Simulation summary

Q: What does GGA-PBE give for the (001) MnP-type nickel monosilicide surface (film 13.8 angstroms in thickness) (remark: doubtful: it includes the strain energy of another functional's geometry)?
A: The surface energy is 1.88 J/m^2.

Task: estimate the TPSS result for half-Heusler ZrCoSb (F-43m).
Answer: calculated max. energy gap near E$_{F}$ 1.046 eV and calculated HOMO-LUMO gap 1.046 eV

Q: What does MACE-MPA-0 (machine-learned potential) give for RuMnO4 (Cmmm)?
A: The lowest optical phonon frequency at Γ (imaginary shown as negative) is 120.0 cm⁻¹.

Q: What does GGA-PBEsol give for the (100) GaFe$_{2}$N surface (P2$_{1}$) (film 12.2 angstroms in thickness)?
A: The total magnetic moment per atom is 0.52 μ_B/atom.

Q: What does GGA-PBEsol give for Sn$_{2}$MgBr$_{6}$ (P$\bar{3}$1m)?
A: The lowest optical phonon frequency at Γ (imaginary shown as negative) is 22.53 cm⁻¹.

Task: estimate the GGA-PBEsol result for Al$_{2}$B$_{2}$As$_{3}$Sb (Cm) (remark: doubtful).
Answer: θ$_{D}$ from elastic constants 312.5 K

Q: What does r²SCAN give for an ultrathin sheet of PtMnSeS$_{3}$?
A: The largest local magnetic moment (spin contribution) is 3.161 Bohr magnetons.

Q: What does LDA give for C49 TiSi2 (Cmcm)?
A: The formation energy is -0.64 eV per atom.
As measured, TiSi2 (Fddd) has a formation enthalpy of -171 kJ/mol (solute-solvent drop calorimetry).

Task: estimate the r²SCAN result for the (001) CoRuSi$_{2}$ surface (P2$_{1}$) (film 13.7 angstroms in thickness) (remark: doubtful).
Answer: work function 4.47 eV

Task: estimate the revPBE result for F$_{O}$ (2-fold site) in Zr$_{2}$PbBaO$_{6}$ (Pmm2) (dopant: F, 16.7%).
Answer: calculated max. energy gap near E$_{F}$ 1.912 eV and calculated HOMO-LUMO gap 0.000 eV

Task: estimate the PET-OMAD-S (machine-learned potential) result for Ga$_{Cd}$ in ordered Cd$_{0.25}$Hg$_{0.75}$Te (P$\bar{4}$3m) (site fraction 1/4).
Answer: ΔE$_{sub}$ 0.19 eV

Task: estimate the PBE+rVV10L result for the (010) surface of Pb5SnSe6 (C2/m) (19.3 Å film) (remark: doubtful: it includes the strain energy of another functional's geometry).
Answer: surface energy 0.49 J/m^2